Simulation summary

Formula, Symmetry, System, Theory, Remark, Result, measured
La2CoSi, #160, "(11-20) slab, film thickness 10.1 Å", HSE06 hybrid DFT, -, calculated E_gap 0.00 eV, -
Y2ScIn2, #127, -, DFT-LDA, -, DOS within ~0.2 eV of E_F 0.995 states/eV per atom, -
Sr2SnO4, P42/ncm, "Cd substituting for Sn, 1 in 4", DFT (PBEsol), "doubtful: the moment doesn't fit the electron count, so bands are partly filled on this k-mesh", net spin magnetic moment per cell 0.734 Bohr magnetons; largest local spin magnetic moment μ_spin 0.102 Bohr magnetons, -
Sr5Se4Te, #87, -, HSE06 hybrid DFT, -, atomic volume 32.2 Å^3/atom, -
PdAu2, #166, "(11-20) slab, film thickness 8.5 Å", HSE06 hybrid DFT, -, work function 4.93 eV, -
GdAg2, #139, -, MACE-MPA-0 (machine-learned potential), -, atomic volume 22.2 Å^3/atom, volume 21.84 Å³/atom (diffraction)
RbBrF6, R-3m, -, TM, doubtful: the result may owe much to the strain of another method's geometry, electron effective mass m* 3.62 m₀, -
Ga7AsSb6, #44, "neutral Sb_Ga (site 2 of 4), 28 atoms per supercell", HSE06 hybrid DFT, -, calculated energy gap between occupied and unoccupied states 0.000 eV, -
CuAl4, #166, "(11-20) slab, film thickness 11.2 Å", HISS, -, calculated E_gap 0.00 eV, -
WCu4Al3, P4/mmm, -, PET-OMat-S (machine-learned potential), doubtful: it relaxed to a cell whose proportions differ from the given one's by over 8%, G_VRH 46.62 GPa; VRH Young's modulus 125.7 GPa; stiffness matrix element C11 216.2 GPa; stiffness matrix element C12 100.8 GPa; stiffness matrix element C13 129.9 GPa; stiffness matrix element C33 134.2 GPa, -
La5Al2Sn, #140, "neutral Al_Sn, 32 atoms per supercell", HSE06 hybrid DFT, -, DOS within ~0.4 eV of E_F 0.812 states/eV per atom, -
CdSiP2, I-42d, "Be substituting for Cd, 1 in 8", OFR2, doubtful: it includes the strain energy of another functional's geometry, substitution energy E_sub 0.03 eV, -
NaGeP, #186, "(11-20) slab, film thickness 10.9 Å", SevenNet-l3i5 (machine-learned potential), -, γ_surf 0.46 J/m2, -
Be2Re, -, "(10-10) film, about 11 Å thick, with Ga for the outermost Be", MS-PBEl, -, work function 4.40 eV, -
Pd8AuIn2, #12, "(001) slab, film thickness 18.1 Å", r2SCAN meta-GGA, -, mean nearest-neighbour distance 2.730 Å; extent of the slab's atomic coordinates along the surface normal 17.28 Å; min. internuclear distance 2.700 Å, -
Pd3Sn2S2, #199, "neutral Sn_S, 28-atom cell, chemical potentials of the pure elements", PET-OMat-S (machine-learned potential), -, formation enthalpy 0.67 eV, -
La2YIn3Se6, #12, -, HSE06 hybrid DFT, -, atomic volume 30.8 Å^3/atom, -
LaPdBi2, #12, "Mg_Bi (4-fold site), 1 out of 16", HSE06 hybrid DFT, -, DOS within ~0.4 eV of E_F 0.417 states/eV per atom, -
Sc2NiIn2Sn4, #65, -, DFT (PBEsol), -, bulk modulus B_0 76 GPa, -
PtCu2, #141, "(001) slab, film thickness 5.6 Å", optB88-vdW, doubtful: it includes the strain energy of another functional's geometry, γ_surf 2.03 J/m2, -
HfPd3Te7Se, #156, "Br_Te (site 2 of 7), 1 out of 21", HSE06 hybrid DFT, doubtful: it includes the strain energy of another functional's geometry, substitution energy E_sub -0.30 eV, -
TiNbCo4, #12, "neutral N_i, 36-atom cell, chemical potentials of the pure elements", r2SCAN meta-GGA, doubtful: it includes the strain energy of another functional's geometry, formation enthalpy -0.42 eV, -
Zr3TiSe8, #166, -, rVV10, -, stiffness matrix element C33 39.30 GPa; stiffness matrix element C44 2.78 GPa; Poisson's ratio (Hill) 0.320, -
Ge7Sb, #160, -, r2SCAN meta-GGA, doubtful: the cell is unstable against strain in DFT, G_VRH 21.67 GPa; VRH Young's modulus 59.16 GPa; Poisson's ratio (Hill) 0.365; longitudinal sound velocity v_l (polycrystalline) 4.000 km/s; S-wave velocity of the polycrystalline material 1.846 km/s; Debye temperature from elastic wave velocities 226.0 K, -